DFT results

YCu₄Ga (space group Cmmm) by DFT (PBEsol) (remark: without LO-TO splitting) => highest Γ-point phonon frequency 278 cm^-1
CdHgIn₂F₁₀ (space group P1̄) by SG4 => ε∞ (isotropic average) 2.536, long-wavelength index of refraction (isotropic average) 1.593
RbMgH₂F (space group P4/mmm) by CAM-B3LYP (remark: without LO-TO splitting) => highest Γ-point phonon frequency 1068 cm^-1
Nb₆RhGa (space group Pm3̄) by PET-OMat-S (machine-learned potential) (remark: without LO-TO splitting) => highest Γ-point phonon frequency 266 cm^-1
HgCd₃Se₂Te₂ (space group Cmm2) by TASK => computed energy gap 1.18 eV
KGaSnS₄ (space group I4̄), +1.5% biaxial (001) strain at constant perpendicular cell length by r2SCAN+D3(BJ) => computed energy gap 2.86 eV; vs measured: unstrained KGaSnS4 (cubic, Pa-3): band gap = 2.1 eV
calcite (CaCO₃), at 7.5 gigapascals by DFT (PBEsol) (remark: without LO-TO splitting) => highest Γ-point phonon frequency 1474 cm^-1; vs measured: CaCO3 (calcite, R-3c): highest zone-centre phonon = 1440 cm⁻¹ (powder, film, micro-Raman)
Ga₄BAs₅ (space group R3m), -1% [112̄0] uniaxial strain by PBE0 => computed energy gap 1.28 eV
Ca2Pd3Si (space group R-3m), +2% biaxial strain in the (11-20) plane, other dimensions held by hybrid DFT (HSE06) => computed energy gap 0.00 eV
Pt₂CoIn (space group P4/mmm) by DFT (r2SCAN) => calculated density 15.08 g/cm³, avg. NN distance rNN 2.777 Å, a-axis length 4.032 Å, length of lattice vector c 3.820 Å, ⟨d⟩ from the Co site to its 12 NNs 2.802 Å
Ga7AsSb6 (space group R3m) by DFT (PBEsol) (remark: without LO-TO splitting) => highest Γ-point phonon frequency 246 cm^-1
Ag₄TiS₄ (space group I4̄2m) by hybrid DFT (HSE06) => computed energy gap 2.30 eV